Simulation summary

We ran PBEsol on tetragonal Bi2NdO4Cl (space group P4/mmm) and found that its volume is 17 Å³ per atom. Measurements on it find a volume of 17.16 Å³/atom (diffraction).

We ran rev-vdW-DF2 on trigonal silver tin gallium fluoride (AgSnGaF6) (space group P3) (+0.75% biaxial strain in the (0001) plane) and found that its volume is 14 Å³ per atom.

We ran r2SCAN+rVV10 on SnSe2 (space group P63/mmc) and found that its volume is 25 Å³ per atom. As measured, SnSe2 (P-3m1) has a volume of 25.64 Å³/atom (diffraction).

When LuCoGa5 (space group P4/mmm) is calculated with PBEsol, the volume is 16 Å³ per atom.

When Heusler BiPd2Y is calculated with PBEsol, the volume is 20 Å³ per atom.

We ran SevenNet-0 (machine-learned potential) on hexagonal cesium sodium palladium silicide (CsNaPdSi2) (space group P-6m2) and found that its volume is 38 Å³ per atom.

We ran PBEsol on orthorhombic nickel germanide (NiGe2) (space group Cmce) (+2% biaxial strain in the (010) plane) and found that its volume is 15 Å³ per atom.

We ran vdW-DF-cx on face-centered cubic Ta and found that its volume is 18 Å³ per atom. Measurements on Ta (P-421m) find a volume of 18.44 Å³/atom (295 K, diffraction).

We ran PBEsol on Hf3Zr3PtSb2 (space group P-62m) and found that its volume is 21 Å³ per atom.

When Nb3Ta7 (space group C2/m) is calculated with PBEsol, the volume is 18 Å³ per atom.

We ran PBEsol on orthorhombic tungsten chromium boride (W3CrB4) (space group Imm2) (-1.5% uniaxial strain along [100]) and found that its volume is 10 Å³ per atom.

We ran HSE06 on tetragonal Cr-Al compound CrAl (space group P4/nmm) and found that its volume is 13 Å³ per atom.

When monoclinic Al4CdSbAs3Se (space group Pm) (+0.75% biaxial strain in the (100) plane) is calculated with HSE06, the volume is 25 Å³ per atom.

We ran r2SCAN on tetragonal CdMg4S4Te (space group I4/m) and found that its volume is 20 Å³ per atom.

When hexagonal chromium nitride (CrN2) (space group P63/mmc) is calculated with mBEEF, the volume is 8 Å³ per atom.

When tetragonal Y2OS2 (space group P4/nmm) is calculated with HSE06+D3(BJ), the volume is 20 Å³ per atom. Experimentally, Y2OS2 (P21/c) has a volume of 19.20 Å³/atom (293 K, diffraction).

We ran PBEsol on FePt3Ni8 (space group P2/m) (-3% biaxial strain in the (100) plane) and found that its volume is 11 Å³ per atom.

When tetragonal Ti-W-Mn compound TiW2Mn (space group P4/nmm) (+1.2% biaxial strain in the (001) plane) is calculated with PBEsol, the volume is 14 Å³ per atom.

We ran r2SCAN on monoclinic Fe-Cu-Co-Pt compound FeCu2Co2Pt4 (space group Cm) and found that its volume is 13 Å³ per atom.

We ran MACE-MPA-0 (machine-learned potential) on rock-salt SnS and found that its volume is 25 Å³ per atom. Experimentally, SnS (Fm-3m) has a volume of 24.39 Å³/atom (diffraction).

We ran PBEsol on rhombohedral vanadium manganese selenide (VMn3Se6) (space group R-3) (-1.6% biaxial strain in the (0001) plane) and found that its volume is 17 Å³ per atom.

When monoclinic manganese aluminum boride (MnAlB) (space group C2/m) (+1.2% biaxial strain in the (001) plane) is calculated with HSE06, the volume is 10 Å³ per atom.

We ran PET-OMAD-S (machine-learned potential) on tetragonal La-Pd-Ga-Al compound La2Pd4GaAl3 (space group P-4m2) (-1.2% uniaxial strain along [001]) and found that its volume is 19 Å³ per atom.

We ran MACE-MPA-0 (machine-learned potential) on monoclinic copper sulfide (CuS) (space group C2/m) and found that its volume is 16 Å³ per atom. In the lab, CuS (P63/mmc) shows a volume of 16.96 Å³/atom (295 K, diffraction).